Simulation summary

evGW0@r²SCAN run on C20H20S2 (space group P-1), at 1 GPa finished: calculated Eg (direct) = 4.577 eV
DFT (PBEsol) run on FePt5 (space group P4/mmm, No. 123) finished: magnetic moment per atom = 0.57 μ_B/atom
HSE06 hybrid DFT run on SrSiF6 (space group R-3, No. 148) finished: calculated Eg (direct) = 9.539 eV
WC run on CsCuC2 (space group P42/mmc, No. 131) (remark: doubtful: it includes the strain energy of another functional's geometry) finished: E_form = 0.32 eV/atom
PBEsol+D3 run on Al2Se3S2 (space group Cm), on the lattice of Ga2Se3S2 finished: calculated band-gap energy = 1.76 eV
LAK run on Cd3Ga3Si2SbO14 (space group P321, No. 150) finished: strong-absorption edge at α = 10 × 10⁴ cm⁻¹ = 4.652 eV, reflectance at 589 nm = 8.823 %, RI at 589 nm = 1.845, k at 589 nm = 0.000, RI at 193 nm = 1.976, k at 193 nm = 0.388
r2SCAN meta-GGA run on SrIn (space group R-3m), started as R-3m finished: electronic DOS in a window of about ±0.2 eV centered on the Fermi energy = 0.228 states/eV per atom, mean magnitude of the group velocity on the Fermi surface = 3.064 10⁵ m/s, Hill shear modulus = 15.57 GPa, Hill Young's modulus EH = 38.35 GPa, single-crystal elastic constant C11 = 48.28 GPa, single-crystal elastic constant C12 = 22.11 GPa
DFT (PBEsol) run on InAlSb2 (space group R3m, No. 160), biaxially strained by -1% in the (0001) plane finished: hole eff. mass (directional harmonic avg.) = 0.080 mₑ, E_strain = 2.046 meV per atom, average in-plane stress (tensile positive) = -1.038 GPa
r2SCAN meta-GGA run on WV3O8 (space group Cmmm, No. 65), biaxially strained by -1% in the (001) plane finished: magnetic moment per atom = 0.42 μ_B/atom
PBEsol+DMFT run on ZnFeIr2 (space group Fm-3m, No. 225) finished: largest long-lived d-shell local moment in the paramagnetic state = 2.778 μ_B, largest instantaneous d-electron local moment = 2.956 μ_B
r2SCAN meta-GGA run on La2Au6Zn (space group P-3m1) finished: electronic DOS in a window of about ±0.2 eV centered on the Fermi energy = 0.390 states/eV per atom
DFT (PBEsol) run on Ti2W5 (space group C2/m, No. 12) finished: θD from elastic constants = 334.0 K
HSE06 hybrid DFT run on Si3Ge5O16 (space group P1), at 3 GPa finished: CBM effective mass = 0.45 mₑ
mTASK run on Mn3Sn (space group Pm-3n, No. 223) (remark: not the ground state) finished: electronic DOS in a window of about ±0.2 eV centered on the Fermi energy = 0.418 states/eV per atom, DOS spin polarization near EF = 15.63 %, maximum local spin moment = 4.105 μ_B [expt.: Mn3Sn (P63/mmc): ordered moment = 2.54 μB (single crystal, for Mn, single-crystal neutron diffraction at 300 K)]
DD-r²SCANH run on Na2AuCoO4 (space group Pm, No. 6), P = 8 GPa finished: maximum local spin moment = 1.790 μ_B
r2SCAN meta-GGA run on Rb2TlLuCl6 (space group P4/mmm) finished: CBM effective mass = 0.89 mₑ
HSEsol run on Ca2Co3Au (space group R-3m) finished: calculated band-gap energy = 0.00 eV
HSE06+D3 run on Kr (space group Fm-3m, No. 225), biaxially strained by +2% in the (111) plane finished: a-axis length = 6.082 Å, density = 2.476 g cm⁻³, nearest-neighbor distance averaged over all atoms = 4.263 Å, minimum distance from Kr to its nearest neighbors = 4.263 Å, distance from krypton to the furthest atom in its first coordination sphere = 4.338 Å [expt.: unstrained Kr (fcc, Fm-3m): a = 5.68 Å (82 K); unstrained Kr (solid, Fm-3m): density = 2823 kg/m³ (solid at the melting point)]
HSE06 hybrid DFT run on PtCu6 (space group R-3, No. 148) finished: calculated band-gap energy = 0.00 eV
DFT (PBEsol) run on 36H-SiC (space group P3m1) finished: lowest zone-center optical phonon frequency (negative if imaginary) = 25.81 cm⁻¹, mean clamped-ion dielectric constant = 7.180, orientationally averaged refractive index in the long-wavelength limit = 2.680, extraordinary minus ordinary refractive index = 0.047 [expt.: SiC (hexagonal (synthetic moissanite), P63mc): size of the birefringence = 0.043 (single crystal, at 589 nm); SiC (moissanite, P63mc): refractive index = 2.69 (single crystal); SiC (phase not stated): electronic permittivity = 6.7 (approximate)]
r2SCAN meta-GGA run on TaRhNi4 (space group F-43m, No. 216), biaxially strained by +2% in the (111) plane finished: a-axis length = 6.641 Å, density = 11.77 g cm⁻³, nearest-neighbor distance averaged over all atoms = 2.446 Å, minimum distance from Ta to its nearest neighbors = 2.723 Å, distance from tantalum to the furthest atom in its first coordination sphere = 2.905 Å, strain perpendicular to the (111) plane = -1.604 %
DFT (PBEsol) run on Al3Ga3Sb4As2 (space group P3m1, No. 156) finished: E_form = -0.17 eV/atom
MACE-MPA-0 (machine-learned potential) run on zinc-blende SrO (space group F-43m) finished: θD from elastic constants = 237.3 K [expt.: SrO (rock salt, Fm-3m): Debye temperature = 446 K (calorimetric, from very high temperature heat capacity)]
DFT (PBEsol) run on Fr2PdH4 (space group I4/mmm, No. 139) finished: calculated Eg (direct) = 2.364 eV